Simulation summary

| Compound | Space group | Case | Theory | Remark | Result | expt. |
|---|---|---|---|---|---|---|
| orthorhombic AlCuGaTa | Pmmm | - | LDA | - | density of states within about 0.2 eV of the Fermi level 0.235 states/eV per atom; mean Fermi velocity 6.915 10⁵ m/s | - |
| Ti3IrCo2 | P4/mmm | - | r2SCAN | - | density of states within about 0.2 eV of the Fermi level 0.676 states/eV per atom; spin polarisation near the Fermi level 65.18 %; largest spin moment on one atom 1.514 μB | - |
| tetragonal Pb₄SSe₂Te | P4/mmm | - | BEEF-vdW | - | volume 31.7 Å³/atom | - |
| orthorhombic Ca₃S₂SrTe₂ | Cmmm | under biaxial strain of +0.75% in the (001) plane | r2SCANh+SOC | - | calculated smallest direct gap 2.637 eV | - |
| tetragonal CoIrSc₃Sn | I4/mmm | - | PBEsol | - | density 7.853 g/cm³; mean distance to the nearest neighbour 2.775 Å; lattice constant a 4.396 Å; lattice constant c 22.09 Å; mean distance from Ir to its 13 nearest neighbours 2.882 Å; mean distance from Co to its 13 nearest neighbours 2.882 Å | - |
| ScAlGe | Cmcm | - | r2SCAN | - | density 4.478 g/cm³; mean distance to the nearest neighbour 2.694 Å; lattice constant a 3.921 Å; lattice constant b 9.928 Å; lattice constant c 5.508 Å; mean distance from the Ge site to its 9 nearest neighbours 2.762 Å | a = 3.934, b = 9.928, c = 5.519 Å (cell quoted from ICSD entry 608009, on the paper's own axes) |
| tetragonal Ag₂TiZn | I4/mmm | - | r2SCAN-L | - | formation energy 0.06 eV/atom | - |
| triclinic AsCdP₃Si₂Zn | P1 | - | r2SCAN | - | mean electronic relative permittivity 10.01; long-wavelength refractive index (mean over directions) 3.164 | - |
| tetragonal Cu₅NiPt₂ | I4/mmm | under biaxial strain of +2% in the (100) plane | PBEsol | doubtful: the average over energy may be far from the value at the Fermi level itself, and can even change the other way | density of states within about 0.2 eV of the Fermi level 0.762 states/eV per atom | - |
| trigonal As₂CaCd₂ | P3̄m1 | - | LDA | - | formation energy -0.60 eV/atom | - |
| tetragonal CdMg₂N₂ | I4/mmm | - | PBEsol+D3(BJ) | - | density of states within about 0.2 eV of the Fermi level 0.251 states/eV per atom | - |
| cubic CdTe₄Zn₃ | P4̄3m | - | HSE06 | without LO-TO splitting | highest zone-center phonon 172 cm-1 | - |